First-principles data

Ge3N4 [I-43d], at 15 GPa | HSE06@PBE | calculated band gap: 4.15 eV
ScIn3Cu4O8 [#10], lattice fixed to that of Cu4In3GaO8 | HSE06 hybrid DFT | calculated band gap: 2.10 eV
layered perovskite MoSr2O4 [#139], +2.4% [110] uniaxial strain, lateral dimensions fixed | DFT (PBEsol) | calculated band gap: 0.00 eV [experiment: unstrained MoSr2O4 (I4/mmm): band gap 0 eV (a metal, no gap)]
Ga2Sb4Te9, free-standing 2D crystal | r2SCAN meta-GGA | calculated band gap: 0.46 eV
SnBa2O4 [#139] | HSE06@PBE | calculated band gap: 3.96 eV
ordered Si0.5Sn0.5 [#186] | DFT (PBEsol) (remark: doubtful: the gap is so narrow that the bands may be crossed or inverted) | calculated band gap: 0.11 eV
HfSiCSn [#156] | optB88-vdW | calculated band gap: 0.00 eV
Sb4S3Se3 [Pm], +0.5% uniaxial strain along [010] | HSE06 hybrid DFT | calculated band gap: 1.41 eV [experiment: Sb4S3Se3 (alloy, Pnma): band gap 1.33 eV (nanostructure, optical absorption)]